| Crystal | Symmetry | Case | experimental value | Functional | Remark | Result |
|---|---|---|---|---|---|---|
| 4H-SnS2 | - | +4.5% equibiaxial strain in (0001), other strain components zero | unstrained SnS2 (4-layer polytype, P63mc): band gap 2.22 eV (optical absorption) | GW (G0W0@PBE) | - | theoretical energy gap 1.83 eV |
| Al2Ag2La | #139 | +1.5% equibiaxial strain in (110), other strain components zero | - | DFT-LDA | - | theoretical energy gap 0.00 eV |
| FeMo2 | #164 | under 2.5 GPa | - | PBEsol+SOC | - | total magnetic moment per atom 0.66 μ_B/atom |
| ordered Hg0.2Cd0.8S0.2Se0.8 | #160 | - | - | HSE12s | - | lowest ω_opt(Γ) (< 0 if imaginary) 22.68 cm^-1 |
| InSc2Lu2N5 | #160 | - | - | vdW-DF2 | - | volume per atom 13.3 Å3/atom |
| RuIrGeSi | P4mm | - | - | HSE | - | formation energy per atom -0.43 eV per atom |
| ordered GaP0.25As0.5Sb0.25 | #82 | ε_[110] = -3%, uniaxial | - | GGA-PBEsol | - | volume per atom 22.9 Å3/atom |
| Al3PAsSb | #8 | - | - | PET-OMAD-S (machine-learned potential) | - | modulus of rigidity (Hill average) 35.29 GPa; E_Hill 89.67 GPa; Poisson's ratio (Voigt–Reuss–Hill average) 0.271; Vickers hardness (empirical model) 5.329 GPa; polycrystalline longitudinal elastic wave velocity vl 5.596 km/s; polycrystalline transverse sound velocity 3.139 km/s |
| Ba4SeSH4 | #65 | - | - | vdW-DF3-opt2 | - | theoretical energy gap 2.16 eV |
| TaPd2Al | P4/mmm | -1% biaxial strain in the (001) plane | - | HSE | - | theoretical energy gap 0.00 eV |
| ZnAu | #187 | - | ZnAu (Pm-3m): volume 16.23 Å³/atom (diffraction) | r²SCAN | - | volume per atom 18.3 Å3/atom |
| Ru3W | #194 | - | - | DFT-LDA | doubtful: it includes the strain energy of another functional's geometry | formation energy per atom -0.06 eV per atom |